Compound & Symmetry & experimental value & Theory & Average volume per atom [Å^3/atom] \\
\hline
BiNb2O7 & P-1 & - & r²SCAN+rVV10 & 12.6 \\
ScSiO2N & Pna2_1 & - & r²SCAN & 9.3 \\
NiS & P6_3/mmc & NiS (R3m): volume = 14.02 Å³/atom (diffraction) & r²SCAN & 14.0 \\
RuPoBr6 & P-31c & - & r²SCAN+rVV10 & 30.4 \\
Mn2AgAl & Fm-3m & - & r²SCAN & 15.9 \\
MnCoB2 & Pmma & - & r²SCAN & 8.1 \\
CuMgNi2O4 & I4/mmm & - & r²SCAN+U & 9.2 \\
Ti6CN3 & P21/m & - & r²SCAN & 11.1 \\
Cd2Sc2O5 & P-1 & - & r²SCAN & 13.0 \\
CuTaWO7 & P-1 & - & r²SCAN+rVV10 & 11.0 \\
IrAg & P4/nmm & - & r²SCAN & 15.6 \\
L21 Co2FeSi & - & - & r²SCAN & 10.9 \\
ZrTiGe2N5 & P2/c & - & r²SCAN & 11.6 \\
KBiScRuO6 & R3 & - & HSE & 13.0 \\
SrCuN & P4_2/mmc & SrCuN (Pnma): volume = 17.92 Å³/atom (diffraction) & r²SCAN & 17.3 \\
SnGe2Sb & P-3m1 & - & r²SCAN+rVV10 & 25.7 \\